BaPdH2 [No. 166] | r2SCAN meta-GGA | hole mass (harmonic mean over directions): 0.453 m_e
Ta3Mo5 [No. 69] | r2SCAN meta-GGA | volume: 16.4 Å³/atom
Ba3CuAg2O6 [No. 12] | GGA-PBEsol | longitudinal speed of sound in a polycrystal: 4.962 km/s | transverse speed of sound in a polycrystal: 2.744 km/s | elastic Debye temperature: 363.1 K
ordered Ag2AuTa0.5Nb0.5Se2S2 [No. 25] | GGA-PBEsol | mean electronic relative permittivity: 6.297 | long-wavelength refractive index (mean over directions): 2.510
AlB2P2As [No. 119], -1% biaxial strain in the (001) plane | AM05 | volume: 14.8 Å³/atom
Ga3Al2BAs6 [P3m1] | GGA-PBEsol | elastic constant C44: 39.56 GPa | Poisson's ratio (Hill average): 0.259 | Vickers hardness (empirical estimate): 6.572 GPa | longitudinal speed of sound in a polycrystal: 5.324 km/s | transverse speed of sound in a polycrystal: 3.037 km/s | elastic Debye temperature: 363.0 K
CdBe3S3Se [No. 25], +3% uniaxial strain along [100] | r2SCAN meta-GGA | lowest optical phonon at the zone centre (negative if imaginary): 69.47 cm⁻¹
Zn3S2Te [No. 44] | GGA-PBEsol | hole mass (harmonic mean over directions): 0.484 m_e | shear modulus (Hill average): 30.44 GPa | Young's modulus (Hill average): 79.27 GPa | Poisson's ratio (Hill average): 0.302 | longitudinal speed of sound in a polycrystal: 4.672 km/s
Sc2Sn [No. 194] | GGA-PBEsol | elastic constant C33: 154.2 GPa | elastic constant C44: 42.08 GPa | Drude plasma energy (mean over directions): 3.253 eV | Drude plasma energy (in the basal plane): 2.388 eV | Drude plasma energy (along c): 4.511 eV | resistivity times mean free path, ρλ (mean over directions): 11.73 10⁻¹⁶ Ω m²
PbSnO3 [R-3] | r2SCAN meta-GGA (remark: doubtful) | volume: 17.2 Å³/atom; vs measured: PbSnO3 (Fd-3m): volume 15.39 Å³/atom (diffraction)
Sc2AlN3 [I4/mmm], at 3 GPa | GGA-PBEsol (remark: without LO-TO splitting) | highest zone-center phonon frequency: 719 cm-1
GeC [No. 136] | PET-MAD-S 1.6 (machine-learned potential) | energy relative to the R3m structure: 111.2 meV/atom
Sc2InGa2N5 [C2/m] | r2SCAN meta-GGA | calculated band gap: 2.36 eV
TaRh5 [Cmmm] | HSE06 hybrid DFT | volume: 14.1 Å³/atom
HfAl2Mn3 [No. 123], +3.6% shear strain between [100] and [001] | TASK | density of states within about 0.2 eV of the Fermi level: 0.554 states/eV per atom | spin polarisation near the Fermi level: -40.00 % | largest spin moment on one atom: 3.703 μB
Ti2Si [No. 71] | r2SCAN meta-GGA | density of states within about 0.2 eV of the Fermi level: 0.639 states/eV per atom | mean Fermi velocity: 2.931 10⁵ m/s | Drude plasma energy (mean over directions): 3.432 eV | resistivity times mean free path, ρλ (mean over directions): 16.30 10⁻¹⁶ Ω m²
VMoSe3Te [P3m1], on the lattice of TaMoSe3Te | r2SCAN+D3(BJ) | net magnetic moment: 0.17 μB/atom
SrCaHgF6 [Imm2] | DFT-LDA | mean electron effective mass: 0.63 m_e
HfFe5 [F-43m], at 2.5 GPa | PET-OMat-S (machine-learned potential) | lowest optical phonon at the zone centre (negative if imaginary): 152.9 cm⁻¹
AlB2P3 [P3m1], at 2.5 GPa | PET-MAD-S 1.6 (machine-learned potential) | volume: 14.0 Å³/atom
ordered Ga0.5Al0.5As0.75Sb0.25 [No. 35] | GGA-PBEsol | volume: 24.3 Å³/atom
CaTl2SnSe4 [No. 121] | GGA-PBEsol | volume: 27.6 Å³/atom
ordered Ga0.4Al0.6P0.8As0.2 [No. 44], at 8 GPa | AM05 | calculated smallest direct gap: 1.372 eV
AlBr2 [No. 12] | DD-RSH-CAM | calculated smallest direct gap: 6.030 eV
NaLiCdO2 [No. 12] | GGA-PBEsol | elastic Debye temperature: 316.5 K
TaZrWMo [No. 99] | GGA-PBEsol | resistivity times mean free path, ρλ (mean over directions): 5.451 10⁻¹⁶ Ω m² | resistivity times mean free path, ρλ (in the basal plane): 5.350 10⁻¹⁶ Ω m² | resistivity times mean free path, ρλ (along c): 5.665 10⁻¹⁶ Ω m² | Poisson's ratio (Hill average): 0.391 | longitudinal speed of sound in a polycrystal: 4.460 km/s | transverse speed of sound in a polycrystal: 1.886 km/s
GaBP2 [No. 156], +0.8% biaxial strain in the (10-10) plane | HLE17 | calculated band gap: 1.08 eV
NiAuSn [No. 139] | r2SCAN+rVV10 | volume: 17.0 Å³/atom
AgAuS2 [No. 12], -1% uniaxial strain along [100] | PBEsol+D3 | density of states within about 0.2 eV of the Fermi level: 0.136 states/eV per atom
Fe3CoNi2 [No. 123] | GGA-PBEsol | transverse speed of sound in a polycrystal: 3.144 km/s | elastic Debye temperature: 473.4 K
ordered Sr0.5Ca0.5IrFeGe2 [No. 21] | HSE06 hybrid DFT | calculated band gap: 0.00 eV
LaSc2LuO6 [No. 156] | r2SCAN+D3(BJ) | hole mass (harmonic mean over directions): 1.470 m_e